Simulation summary

* Au3In3Sn4Bi2 (P3m1, no. 156): r²SCAN volume 27 Å³/atom
* Cs2CuO3 (C2/c, no. 15): r²SCAN formation energy -0.9 eV/atom
* Fe2O3 (Pnma, no. 62): r2SCAN+U+rVV10 largest atomic moment 3.90 μB, magnetisation 0.00 T, lead of parallel spins over the best other order -260 meV per magnetic atom; vs experiment: Fe2O3 (R-3c): ordered moment = 4.6 μB (for Fe); Fe2O3 (γ): saturation magnetisation = 0.524 T (298 K)
* LiSbS2 (Pmm2, no. 25): r²SCAN volume 23 Å³/atom
* chalcopyrite ZnSiAs2: r2SCAN, on the structure from r2SCAN, of the electrons alone, at long wavelengths refractive index in r2SCAN 3.319, birefringence in r2SCAN 0.034; vs experiment: refractive index = 3.1 (experimental value quoted from a compilation)
* Ba2Gd3H13 (P1): PBE calculated band gap 1.9 eV
* Li3Mn3SiAs2 (P-62m, no. 189): r²SCAN largest atomic moment 4.12 μB, magnetisation 0.00 T, size of the spin polarisation at Fermi level 0.0 %, lead of parallel spins over the best other order -137 meV per magnetic atom
* Fe4B6O13 (I-42m, no. 121): r2SCAN+U largest atomic moment 3.34 μB, magnetisation 0.00 T, lead of parallel spins over the best other order -30 meV per magnetic atom
* EuNiIr (Imma): r²SCAN volume 17 Å³/atom
* CrNi2B4 (P4_2/mmc, no. 131): r²SCAN density 6.43 g/cm³, energy above competing phases 12 meV/atom, cohesive energy 5.66 eV/atom, states at Fermi level 0.32 per eV per atom
* MgCd2O(OH)4 (P-3m1, no. 164): r2SCAN+D3 formation energy -1.5 eV/atom
* ZrNb3O6 (R-3, no. 148): PBE volume 14 Å³/atom
* Ir2MnGe (I4/mmm, no. 139): r²SCAN formation energy -0.3 eV/atom
* LiEu2Pt3 (R-3m, no. 166): r²SCAN volume 19 Å³/atom
* Co3O2(BO3) (P2/m, no. 10): PBE+U volume 9 Å³/atom; vs experiment: Co3O2(BO3) (Pbam): volume = 9.47 Å³/atom (diffraction)
* Ca2PdPt2Be (Cmcm): r²SCAN formation energy -0.8 eV/atom
* K2PtBr6 (P21/c): HSEsol formation energy -1.1 eV/atom; vs experiment: K2PtBr6 (Fm-3m): formation enthalpy = -1040 kJ/mol, or -1.198 eV/atom (single crystal, 298 K)
* Li2BeH4 (P21/c): r²SCAN density 0.69 g/cm³, energy above competing phases 12 meV/atom, cohesive energy 2.67 eV/atom
* Fe3RhF12 (R-3c, no. 167): r2SCAN+U formation energy -2.4 eV/atom
* RbMnBr3 (P63/mmc): r2SCAN+U calculated band gap 4.1 eV
* HfMnIr2 (Fm-3m, no. 225): PBE density 15.98 g/cm³, energy above competing phases 70 meV/atom, cohesive energy 6.81 eV/atom, states at Fermi level 0.23 per eV per atom
* SrYMnFeO6 (P-1, no. 2): r2SCAN+U net magnetic moment 0.8 μB/atom
* Fe2RhGe (F-43m): PBE density 9.26 g/cm³, energy above competing phases 70 meV/atom, cohesive energy 5.02 eV/atom, states at Fermi level 0.41 per eV per atom
* Sm2Ni3Ge (R-3m, no. 166): PBE shear modulus 39.8 GPa, Young's modulus 106 GPa